{"formula": "BaTiO3", "sg": "Amm2", "case": "-3% biaxial strain in the (010) plane", "xc": "DFT (PBE)", "static permittivity": 40, "experimental value": "unstrained BaTiO3 (orthorhombic perovskite, Amm2): static permittivity = 800 (213 to 268 K, approximate, below 100 MHz)"}
{"formula": "chalcopyrite copper aluminum diselenide", "xc": "DFT (PBE)", "volume [Å³/atom]": 22, "experimental value": "volume = 21.54 Å³/atom (diffraction)"}
{"formula": "SnGe13", "sg": "Cm", "xc": "GFN1-xTB (tight binding)", "remark": "without LO-TO splitting", "top optical phonon [cm-1]": 235}
{"formula": "TiVP4O14", "sg": "P1, triclinic", "xc": "DFT (PBEsol)", "net moment [μB/atom]": 0.1}
{"formula": "Ga2Al2N2AsP", "sg": "P2, monoclinic", "case": "(001) in-plane biaxial strain of +1.5%", "xc": "LAK", "remark": "doubtful", "density of states within about 0.2 eV of the Fermi level [states/eV per atom]": 0.035}
{"formula": "ZrHfN2", "sg": "P4/mmm, tetragonal", "xc": "DFT (PBEsol)", "volume [Å³/atom]": 12}
{"formula": "hydrophilite (calcium chloride)", "xc": "DFT (PBEsol)", "volume [Å³/atom]": 27, "experimental value": "volume = 28.09 Å³/atom (diffraction)"}
{"formula": "YSc4GaN6", "sg": "Cm", "case": "+1% biaxial strain in the (100) plane, other dimensions held", "xc": "DFT (PBEsol)", "calculated band gap [eV]": 0.4}
{"formula": "Sr2LuNbO6", "sg": "P4/mmm, tetragonal", "xc": "DFT-LDA", "density [g/cm³]": 6.590, "mean distance to the nearest neighbour [Å]": 2.141, "lattice constant a [Å]": 4.087, "lattice constant c [Å]": 8.132, "mean distance from the Lu site to its 6 nearest neighbours [Å]": 2.082}
{"formula": "NbNiAl2", "sg": "Fm-3m, cubic", "case": "under 4.5 GPa", "xc": "MACE-MPA-0 (machine-learned potential)", "volume [Å³/atom]": 14}
{"formula": "HfNi2Si2", "sg": "I4/mmm, tetragonal", "case": "(001) in-plane biaxial strain of -1.6%", "xc": "DFT (PBE)", "volume [Å³/atom]": 13}
{"formula": "TaPtSi", "sg": "F-43m", "xc": "WC", "lowest optical phonon at the zone centre (negative if imaginary) [cm⁻¹]": 170.8}
{"formula": "PbSi5C5Sn", "sg": "P3m1, trigonal", "case": "under 4 GPa", "xc": "r2SCAN meta-GGA", "calculated band gap [eV]": 0.0}
{"formula": "SnGeO4", "sg": "I-4m2", "xc": "DFT (PBE)", "shear modulus (Hill average) [GPa]": 62.53, "Young's modulus (Hill average) [GPa]": 165.2, "elastic constant C11 [GPa]": 275.1, "elastic constant C12 [GPa]": 74.68, "elastic constant C13 [GPa]": 116.1}
{"formula": "Heusler VMn2Al", "xc": "r2SCAN meta-GGA", "remark": "doubtful; without LO-TO splitting", "top optical phonon [cm-1]": 329}
{"formula": "WMoO6", "sg": "Pmm2", "case": "+1.5% uniaxial strain along [001]", "xc": "SevenNet-l3i5 (machine-learned potential)", "volume [Å³/atom]": 15}
{"formula": "double perovskite Ba2ScNbO6", "sg": "Fm-3m, cubic", "xc": "MACE-MPA-0 (machine-learned potential)", "volume [Å³/atom]": 14}
{"formula": "SnGe2SiO8", "sg": "Immm, orthorhombic", "case": "+1.5% uniaxial strain parallel to [001]", "xc": "PBE+D3", "mean electron mass [m_e]": 0.25}
{"formula": "germanium carbide", "sg": "Pm, monoclinic", "xc": "optB88-vdW", "calculated band gap [eV]": 0.0}
{"formula": "TaIrO4", "sg": "P21/c, monoclinic", "xc": "RPBE", "volume [Å³/atom]": 12}
{"formula": "Sn3SeTe2", "sg": "C2/m, monoclinic", "xc": "DFT (PBEsol)", "energy of formation [eV/atom]": -0.4}
{"formula": "hcp cadmium", "sg": "P63/mmc, hexagonal", "xc": "DFT (PBEsol)", "density [g/cm³]": 8.843, "mean distance to the nearest neighbour [Å]": 2.941, "lattice constant a [Å]": 2.941, "lattice constant c [Å]": 5.637, "mean distance from the Cd site to its 12 nearest neighbours [Å]": 3.116, "experimental value": "density = 8.64 g/cm³ (hcp, 293 K), a = 2.979, c = 5.617 Å (hexagonal close-packed)"}
{"formula": "simple cubic bismuth", "xc": "SCAN", "density of states within about 0.2 eV of the Fermi level [states/eV per atom]": 0.523}
{"formula": "6H-SiC", "sg": "P63mc", "case": "started as P63mc (form 2)", "xc": "rVV10", "volume [Å³/atom]": 11, "experimental value": "volume = 10.36 Å³/atom (6-layer polytype, diffraction)"}
{"formula": "MnPtAgAl", "sg": "F-43m, cubic", "xc": "r2SCAN+rVV10", "remark": "doubtful: it includes the strain energy of another functional's geometry", "energy of formation [eV/atom]": -0.5}
{"formula": "Si4GeSn3", "sg": "Cm, monoclinic", "xc": "PET-MAD-S 1.6 (machine-learned potential)", "shear modulus (Hill average) [GPa]": 34.62, "Young's modulus (Hill average) [GPa]": 87.65, "Poisson's ratio (Hill average)": 0.266, "Vickers hardness (empirical estimate) [GPa]": 5.227, "longitudinal speed of sound in a polycrystal [km/s]": 4.977, "transverse speed of sound in a polycrystal [km/s]": 2.811}
{"formula": "ZrNi4As2", "sg": "P42/mnm, tetragonal", "case": "(001) in-plane biaxial strain of -1%", "xc": "DFT (PBEsol)", "strain normal to the (001) plane [%]": 1.018}
{"formula": "gamma-germanium nitride", "case": "(111) in-plane biaxial strain of -1%", "xc": "HSE06@PBE", "calculated smallest direct gap [eV]": 3.505}
{"formula": "Fe7Ni", "sg": "C2/m, monoclinic", "case": "(001) in-plane biaxial strain of +2%, no out-of-plane cell relaxation", "xc": "DFT-LDA", "mean distance to the nearest neighbour [Å]": 2.377, "shortest distance from Ni to its first shell of neighbours [Å]": 2.377, "longest distance from Ni to its first shell of neighbours [Å]": 2.444}
{"formula": "ZrPtS4", "sg": "P2/m, monoclinic", "case": "strained +4.5% in shear between [010] and [001]", "xc": "PBE+D3(BJ)", "calculated smallest direct gap [eV]": 0.788}
{"formula": "elpasolite Cs2LiLaI6", "xc": "PBE0@PBE", "remark": "doubtful: the result may have an error that comes from the set-up or the analysis", "calculated smallest direct gap [eV]": 7.038}
{"formula": "Ca3In", "sg": "Fm-3m, cubic", "case": "(001) in-plane biaxial strain of +2%", "xc": "MACE-MPA-0 (machine-learned potential)", "energy relative to the unstrained cell [meV/atom]": 1.757, "mean in-plane stress, positive in tension [GPa]": 0.441}